r2SCAN+SOC gives Ag5Zr (No. 189) a volume of 18.0 Å³ per atom.
r2SCAN+D4 gives ZnMg3SeS3 (Pmm2) a volume of 22.5 Å³ per atom.
r²SCAN gives InAlCdGeSbAs3 (No. 1) a volume of 26.9 Å³ per atom.
PET-OMat-S (machine-learned potential) gives Y2AlN (C2/m) a volume of 20.2 Å³ per atom.
PBEsol predicts that ordered CdGe0.5Si0.5As2 (No. 121) has a volume of 24.5 Å³ per atom.
vdW-DF-cx predicts that molybdenum has a volume of 15.4 Å³ per atom. As measured, Mo (Im-3m) has a volume of 15.57 Å³/atom (diffraction).
HSE06 gives ordered In2As0.5P0.5Bi (No. 82) (+0.75% biaxial strain parallel to (001)) a volume of 32.4 Å³ per atom.
HSE03 gives NbZrPb2O6 (No. 160) a volume of 14.0 Å³ per atom.
PET-OMat-S (machine-learned potential) gives WTi (P42/mmc) a volume of 16.4 Å³ per atom.
AM05 gives CuAu (No. 59) (remark: doubtful: it relaxed to a cell whose proportions differ from the given one's by over 8%) a volume of 14.3 Å³ per atom. In the lab, CuAu (P4/mmm) shows a volume of 14.39 Å³/atom (diffraction).
LDA+U predicts that CaAu2SiTe4 (No. 121) has a volume of 30.8 Å³ per atom.
r²SCAN predicts that PtPd3 (No. 139) has a volume of 15.0 Å³ per atom.
r2SCAN+rVV10 predicts that MoHfZr (No. 107) has a volume of 19.9 Å³ per atom.
MACE-MPA-0 (machine-learned potential) predicts that MoHf2C3 (No. 12) has a volume of 11.8 Å³ per atom.
HSE06 gives ZnCu2GeTe4 (No. 121) a volume of 27.5 Å³ per atom.
MACE-MPA-0 (machine-learned potential) predicts that Na2SrSiSSe3 (No. 8) has a volume of 24.9 Å³ per atom.
TPSS predicts that Al4Nb2La (No. 139) has a volume of 19.3 Å³ per atom.
r2SCAN+D3(BJ) predicts that Al3Ti6CN2 (No. 8) has a volume of 13.1 Å³ per atom.
PBEsol gives CsTaF3 (Pm-3m) a volume of 16.2 Å³ per atom.
r²SCAN predicts that Ir5Pt (Cmmm) (-1% biaxial strain in the (001) plane) has a volume of 14.2 Å³ per atom.
MACE-MPA-0 (machine-learned potential) predicts that SiSn (P-6m2) (+1.6% biaxial strain in the (0001) plane) has a volume of 28.3 Å³ per atom.
r²SCAN predicts that ordered Cd0.25Hg0.25Zn0.5S (No. 160) (-1.5% strain applied along the [11-20] axis) has a volume of 22.4 Å³ per atom.
PET-MAD-S 1.6 (machine-learned potential) gives CuGaO2 (No. 12) a volume of 10.9 Å³ per atom. In the lab, CuGaO2 (R-3m) shows a volume of 11.32 Å³/atom (diffraction).
PBEsol predicts that VZnO3 (No. 63) has a volume of 13.8 Å³ per atom.